{"formula": "Pb2In2O5", "sg": "#46", "xc": "DFT-r2SCAN", "volume [Å³/atom]": 16}
{"formula": "SnHf3O8", "sg": "#156", "case": "under biaxial strain of +1% in the (0001) plane", "xc": "CHGNet 0.3.0+D3(BJ) (machine-learned potential)", "volume [Å³/atom]": 30}
{"formula": "Mn", "sg": "#229", "xc": "DFT-PBEsol", "remark": "not the ground state", "density of states within about 0.2 eV of the Fermi level [states/eV per atom]": 2.082, "mean Fermi velocity [10⁵ m/s]": 2.600, "spin polarisation near the Fermi level [%]": 51.54, "largest spin moment on one atom [μB]": 0.815, "experiment": "Mn (α-Mn, I-43m): ordered moment 1.9 μB (for Mn, first of four inequivalent moments)"}
{"formula": "ordered Ga0.5Al0.5P", "sg": "#156", "case": "at 1 GPa", "xc": "DFT-PBEsol", "static dielectric constant": 11}
{"formula": "LiAgB2Si2", "sg": "#164", "xc": "DFT-PBE", "volume [Å³/atom]": 14}
{"formula": "Ta2S5", "sg": "Pbam", "xc": "DFT-PBEsol", "remark": "without LO-TO splitting", "highest zone-center phonon frequency [cm-1]": 489}
{"formula": "ordered Ge0.25Si0.75", "sg": "#115", "case": "under biaxial strain of -3% in the (001) plane", "xc": "Tersoff (force field)", "volume [Å³/atom]": 20}
{"formula": "CuCd4As3", "sg": "#187", "xc": "DFT-PBEsol", "density [g/cm³]": 7.173, "mean distance to the nearest neighbour [Å]": 2.731, "lattice constant a [Å]": 4.726, "lattice constant c [Å]": 8.831, "mean distance from the Cd site to its first shell of neighbours [Å]": 2.910}
{"formula": "HAlO2", "sg": "#31", "xc": "PBE+D3(BJ)", "energy relative to the Pnma structure [meV/atom]": 21.02}
{"formula": "SrHfO3", "sg": "#74", "case": "uniaxial [100] strain of -0.5%", "xc": "DFT-PBEsol", "static dielectric constant": 31, "experiment": "unstrained SrHfO3 (orthorhombic perovskite, Pnma): static permittivity 26.2 (300 K, parallel-plate capacitance)"}
{"formula": "TiSiC2", "sg": "P3m1", "xc": "DFT-PBE", "lowest optical phonon at the zone centre (negative if imaginary) [cm⁻¹]": 89.80}
{"formula": "HfMoO4", "sg": "P21", "xc": "DFT (LDA)", "formation energy [eV/atom]": -3.1}
{"formula": "In2GaAlSb4", "sg": "Pm", "case": "-1.6% biaxial strain in the (100) plane", "xc": "DFT-PBEsol", "longest distance from Sb to its first shell of neighbours [Å]": 2.812, "strain normal to the (100) plane [%]": 1.615}
{"formula": "InGa2BN4", "sg": "#8", "xc": "DFT-PBEsol", "hole mass (harmonic mean over directions) [m_e]": 0.421}
{"formula": "Rb2PtC2", "sg": "#164", "xc": "PET-OMat-S (machine-learned potential)", "volume [Å³/atom]": 27, "experiment": "volume 26.08 Å³/atom (diffraction)"}
{"formula": "TaNbO5", "sg": "#10", "case": "under biaxial strain of -0.5% in the (100) plane", "xc": "DFT-PBEsol", "energy relative to the unstrained cell [meV/atom]": 0.426, "mean in-plane stress, positive in tension [GPa]": -0.394}
{"formula": "CuIn", "sg": "#166", "xc": "DFT (LDA)", "remark": "doubtful: it includes the strain energy of another functional's geometry", "formation energy [eV/atom]": 0.2}
{"formula": "Ga3AlAs3Sb", "sg": "#8", "xc": "PET-OMat-S+D3(BJ) (machine-learned potential)", "formation energy [eV/atom]": -0.2}
{"formula": "PbSn3S4", "sg": "#166", "case": "at 4.5 GPa", "xc": "DFT-r2SCAN", "volume [Å³/atom]": 23}
{"formula": "LiAlI4", "case": "2D slab", "xc": "DFT-PBE", "mean distance to the nearest neighbour [Å]": 2.794, "height between the outermost atoms [Å]": 3.271, "lattice constant a [Å]": 4.109, "lattice constant b [Å]": 7.196, "mean distance from the I site to its 3 nearest neighbours [Å]": 2.879}
{"formula": "cubic BaTiO3", "sg": "#221", "case": "[110], [001] shear strain component = +1.5%", "xc": "DFT-PBEsol", "remark": "without LO-TO splitting", "highest zone-center phonon frequency [cm-1]": 473, "experiment": "unstrained BaTiO3 (P4mm): highest zone-centre phonon 515 cm⁻¹ (single crystal, Raman)"}
{"formula": "PtFe5", "sg": "#164", "case": "using the PtCu5 cell parameters", "xc": "DFT-PBE", "net magnetic moment [μB/atom]": 0.7}
{"formula": "Ba3ZrHf2O9", "sg": "#123", "case": "under biaxial strain of +0.5% in the (001) plane", "xc": "DFT-PBEsol", "lattice constant a [Å]": 4.179, "lattice constant c [Å]": 12.45, "density [g/cm³]": 7.672, "mean distance to the nearest neighbour [Å]": 2.251, "shortest distance from O to its first shell of neighbours [Å]": 2.064, "longest distance from O to its first shell of neighbours [Å]": 2.093}
{"formula": "NiCuAl2", "sg": "#123", "xc": "DFT-PBE", "density of states within about 0.2 eV of the Fermi level [states/eV per atom]": 0.226, "mean Fermi velocity [10⁵ m/s]": 9.390}
{"formula": "VWO5", "sg": "#9", "xc": "HSEsol", "largest spin moment on one atom [μB]": 1.050}
{"formula": "BeSnCTe", "sg": "#24", "case": "at 1.5 GPa", "xc": "TPSS", "remark": "doubtful", "density of states within about 0.2 eV of the Fermi level [states/eV per atom]": 0.141}
{"formula": "ordered W0.5Mo0.5S2", "case": "2D slab, biaxial in-plane strain ε = +1%", "xc": "DFT-PBE", "lowest optical phonon at the zone centre (negative if imaginary) [cm⁻¹]": 138.8}
{"formula": "InRuF4", "sg": "#215", "xc": "DFT-r2SCAN", "net magnetic moment [μB/atom]": 0.6}
{"formula": "Cs2SnBrI5", "sg": "#107", "xc": "vdW-DF", "remark": "doubtful: the gap is so narrow that the bands may be inverted", "mean electron effective mass [m_e]": 0.24}
{"formula": "Ga2AlSb3", "sg": "#12", "case": "under biaxial strain of +1% in the (001) plane", "xc": "DFT-r2SCAN", "longest distance from Sb to its first shell of neighbours [Å]": 3.201, "strain normal to the (001) plane [%]": -0.673}
{"formula": "Cd2Bi", "sg": "#69", "xc": "DFT-PBE", "formation energy [eV/atom]": 0.1}
{"formula": "IrAg", "sg": "#166", "xc": "DFT-PBEsol", "density of states within about 0.2 eV of the Fermi level [states/eV per atom]": 1.280, "mean Fermi velocity [10⁵ m/s]": 3.386, "largest spin moment on one atom [μB]": 0.000}